{"compound": "TaZr2Te6", "space_group": "P-3m1, No. 164", "method": "optB88-vdW", "DOS near EF (about ±0.2 eV) [states/eV per atom]": 0.478}
{"compound": "BiSbAs2", "space_group": "R3m, No. 160", "system": "-0.5% uniaxial deformation along [1-100]", "method": "HSE06+D3(BJ)", "average volume per atom [Å³/atom]": 25.9}
{"compound": "Mg4TaNbN6", "space_group": "Cm, No. 8", "system": "+2.4% equibiaxial strain in (100)", "method": "DFT-r2SCAN", "first-shell Mg bond distance (max.) [angstrom]": 2.173, "perpendicular strain ε⊥ along the (100) normal [%]": -2.087}
{"compound": "MgGeF6", "space_group": "Fm-3m, No. 225", "method": "DFT-PBEsol", "remark": "without LO-TO splitting", "maximum zone-center phonon frequency (no LO-TO splitting) [1/cm]": 676}
{"compound": "Ba6Sr2MgCa3", "space_group": "Imm2, No. 44", "system": "+0.75% uniaxial deformation along [100]", "method": "DFT-HSE06", "average volume per atom [Å³/atom]": 54.1}
{"compound": "CuPt3Al8", "space_group": "Pm-3m, No. 221", "method": "DFT-HSE06", "average volume per atom [Å³/atom]": 16.9}
{"compound": "Ba2Sr2CuPdO4Se2", "space_group": "I-4m2, No. 119", "method": "DFT-PBEsol", "remark": "doubtful: the cell and its end members may not have kept one structure", "E_mix (ref. BaSrCuO2Se and BaSrPdO2Se, both I4/mmm) [meV atom⁻¹]": -0.817}
{"compound": "CuF3", "space_group": "R-3c, No. 167", "system": "+1.2% equibiaxial strain in (10-10)", "method": "WC", "remark": "doubtful: the pseudopotential, basis or grid may have caused an error", "lowest q = 0 optical phonon frequency ν_opt (minus sign if imaginary) [1/cm]": 155.5}
{"compound": "CsLiCdS2", "space_group": "I-4m2", "method": "MN15-L", "electron effective mass m* [m₀]": 0.29}
{"compound": "cristobalite-type BPO4", "space_group": "I-4", "system": "at 4 GPa", "method": "DFT-r2SCAN", "bulk modulus [GPa]": 79, "experimental value": "BPO4 (I-4): bulk modulus 56 GPa (powder, high-pressure X-ray diffraction)"}
{"compound": "V2Cu2C", "space_group": "R-3m, No. 166", "system": "at the lattice parameters of V2Pd2C", "method": "DFT-HSE06", "calculated energy gap [eV]": 0.00}
{"compound": "AgBO2", "space_group": "C2/m, No. 12", "method": "DFT-HSE06", "calculated Eg^dir [eV]": 3.340, "directional harmonic mean hole mass ⟨1/mh*⟩⁻¹ [m₀]": 1.963}
{"compound": "Sc3PdAg2", "space_group": "P4/mmm, No. 123", "method": "r²SCAN+D3(BJ)-ATM", "enthalpy of formation [eV atom⁻¹]": -0.50}
{"compound": "Ba2NF", "space_group": "R-3m", "method": "PET-OMAD-S (machine-learned potential)", "lowest q = 0 optical phonon frequency ν_opt (minus sign if imaginary) [1/cm]": 48.24}
{"compound": "ScTiPt4Al2", "space_group": "P4/mmm, No. 123", "method": "DFT-HSE06", "average volume per atom [Å³/atom]": 15.6}
{"compound": "SrCd4", "space_group": "I4/mmm", "method": "DFT-r2SCAN", "average volume per atom [Å³/atom]": 26.7}
{"compound": "Hf2VSe4Te2", "space_group": "P3m1, No. 156", "method": "rVV10", "net magnetization [μB/atom]": 0.13}
{"compound": "In2Ga3As2Sb3", "space_group": "Imm2, No. 44", "method": "DFT-HSE06", "calculated energy gap [eV]": 0.29}
{"compound": "HgHfO3", "space_group": "R-3c, No. 167", "method": "DFT-PBEsol", "polycrystalline shear wave velocity [km s⁻¹]": 2.534, "ΘD (elastic) [K]": 360.4}
{"compound": "ordered AlP0.2As0.8", "space_group": "Imm2, No. 44", "method": "GFN1-xTB (tight binding)", "average volume per atom [Å³/atom]": 21.6}
{"compound": "ordered IrSi0.5Ge1.5", "space_group": "Pm, No. 6", "method": "DFT-PBEsol", "bulk modulus [GPa]": 159}
{"compound": "Rb2YScSe4", "space_group": "P2/m, No. 10", "system": "+1.2% uniaxial deformation along [001]", "method": "DFT-r2SCAN", "strain energy Es [meV atom⁻¹]": 0.825, "σ_uniaxial (tensile > 0) [GPa]": 0.749}
{"compound": "PbGe7", "space_group": "P-4m2, No. 115", "method": "HSE12", "calculated energy gap [eV]": 0.00}
{"compound": "Cs2YbCl4", "space_group": "I4/mmm, No. 139", "system": "pressure: 3 GPa", "method": "M06-HF", "remark": "4f levels left out", "calculated Eg^dir [eV]": 11.12}